Simulation summary

KNbO3 [Pm] was studied in GW (G₀W₀@r²SCAN), where its calculated maximum bandgap in the neighbourhood of the Fermi energy equals 3.474 eV and its calculated energy gap between occupied and unoccupied states equals 3.474 eV.

NaCl-type MgSe was studied in WC, where its calculated maximum bandgap in the neighbourhood of the Fermi energy equals 1.803 eV and its calculated energy gap between occupied and unoccupied states equals 1.803 eV. Measurements on MgSe (zinc blende, F-43m) find a band gap of 4.05 eV (300 K).

Within hybrid DFT (HSE06), neutral Li in an interstitial position (Liᵢ) in MgS [F-43m] (54-atom host supercell) is found to have a calculated maximum bandgap in the neighbourhood of the Fermi energy of 4.391 eV and a calculated energy gap between occupied and unoccupied states of 0.000 eV.

Within DFT (r2SCAN), Ga-site Fe (FeGa) in GaS [R-3m] (1 of 14 replaced) is found to have a calculated maximum bandgap in the neighbourhood of the Fermi energy of 0.828 eV and a calculated energy gap between occupied and unoccupied states of 0.260 eV. In experiments on GaS (3-layer polytype, R-3m), the band gap is 2.55 eV (film, room-temperature photoluminescence).

S-site Se (SeS) (site 2 of 3) in wurtz-stannite Ag₂CdGeS₄ (1 of 16 replaced) was studied in hybrid DFT (HSE06), where its calculated maximum bandgap in the neighbourhood of the Fermi energy equals 1.640 eV and its calculated energy gap between occupied and unoccupied states equals 1.640 eV. When undoped Ag2CdGeS4 (Pna21) is measured, the band gap is 2.32 eV (UV/vis/NIR diffuse reflectance).

BeZnTe₂ [P-4m2] was studied in hybrid DFT (HSE06), where its calculated maximum bandgap in the neighbourhood of the Fermi energy equals 2.463 eV and its calculated energy gap between occupied and unoccupied states equals 2.463 eV.

Within hybrid DFT (HSE06), S-site N (NS) (next to 1 Ge) in Sr₂ZnGe₂OS₆ [P-42₁m] (1 of 12 replaced) is found to have a calculated maximum bandgap in the neighbourhood of the Fermi energy of 2.533 eV, a calculated energy gap between occupied and unoccupied states of 2.533 eV, a total spin moment ms of the cell of 1 μB and a maximum local spin moment of 0.561 μB. In experiments on undoped Sr2ZnGe2OS6 (P-421m), the band gap is 3.3 eV (powder, 295 K, diffuse reflectance).

Within B1WC, YAlO₃ [R-3c] is found to have a calculated maximum bandgap in the neighbourhood of the Fermi energy of 6.552 eV and a calculated energy gap between occupied and unoccupied states of 6.552 eV.

Within hybrid DFT (HSE06), stannite Cu₂ZnSiTe₄ [I-42m] is found to have a calculated maximum bandgap in the neighbourhood of the Fermi energy of 1.046 eV and a calculated energy gap between occupied and unoccupied states of 1.046 eV. In experiments on Cu2ZnSiTe4 (I-42m), the band gap is 1.47 eV (tetragonal).

Sc-site Zr (ZrSc) (site 3 of 3) in Y₂Sc₃In₂N₇ [R3m] (1 of 9 replaced) was studied in r²SCAN+SOC, where its calculated maximum bandgap in the neighbourhood of the Fermi energy equals 0.943 eV and its calculated energy gap between occupied and unoccupied states equals 0.000 eV.

A neutral Mn interstitial (Mnᵢ) in SrB₂MnO₆ [R-3] (40-atom host supercell) was studied in hybrid DFT (HSE06) (remark: doubtful), where its calculated maximum bandgap in the neighbourhood of the Fermi energy equals 1.421 eV.

Within rVV10, Br-site Cl (ClBr) (site 2 of 4) in AlBr₄ [P-1] (2.5% Cl doping) is found to have a calculated maximum bandgap in the neighbourhood of the Fermi energy of 1.851 eV and a calculated energy gap between occupied and unoccupied states of 1.851 eV.